Calculated properties

orthorhombic RbKNaTe3 (space group Amm2, no. 38)
functional: HSE06
computed lowest direct bandgap: 1.50 eV

trigonal Bi2TeSe2 (space group P3m1, no. 156)
functional: HSE06
computed lowest direct bandgap: 0.93 eV
lab value: Bi2TeSe2 (alloy, R-3m): band gap = 0.25 eV (ARPES at 10-80 K)

rhombohedral NaAl(CO3)2 (space group R-3, no. 148)
functional: HSE06
computed lowest direct bandgap: 7.48 eV

MnHfO3 (space group R-3)
functional: r²SCAN
computed lowest direct bandgap: 3.37 eV

tetragonal Cs2GeSi (space group P-42m, no. 111)
functional: HSE06
computed lowest direct bandgap: 0.84 eV

trigonal Tl2SnSb2Te6 (space group P-3, no. 147)
functional: HSE06
computed lowest direct bandgap: 0.78 eV

tetragonal BaPbTi2O6 (space group P4mm, no. 99)
functional: HSE06
computed lowest direct bandgap: 3.65 eV

trigonal PaO2I (space group P-3m1, no. 164)
functional: HSE06
computed lowest direct bandgap: 1.57 eV

rhombohedral BaHgS2 (space group R-3m, no. 166)
functional: HSE06
computed lowest direct bandgap: 3.98 eV

Cr2TiO8 (space group C2/m), no spin
functional: r²SCAN
computed lowest direct bandgap: 1.85 eV

RbFeO2 (space group Fd-3m)
functional: r2SCAN+U
computed lowest direct bandgap: 3.69 eV

triclinic P2O2F4 (space group P-1, no. 2)
functional: HSE06
computed lowest direct bandgap: 6.93 eV

tetragonal Li2GaAlSe4 (space group I-4, no. 82)
functional: HSE06
computed lowest direct bandgap: 3.58 eV
mass per unit volume: 3.77 g/cm3
E_compound − E_competing phases: 0 meV per atom

orthorhombic CaLu2O4 (space group Cmcm, no. 63)
functional: GGA-PBEsol
computed lowest direct bandgap: 3.09 eV

rhombohedral TlAgLu2Se4 (space group R-3m, no. 166)
functional: HSE06
computed lowest direct bandgap: 2.90 eV

Cr(OH)2 (space group C2/m)
functional: HSE06
computed lowest direct bandgap: 3.37 eV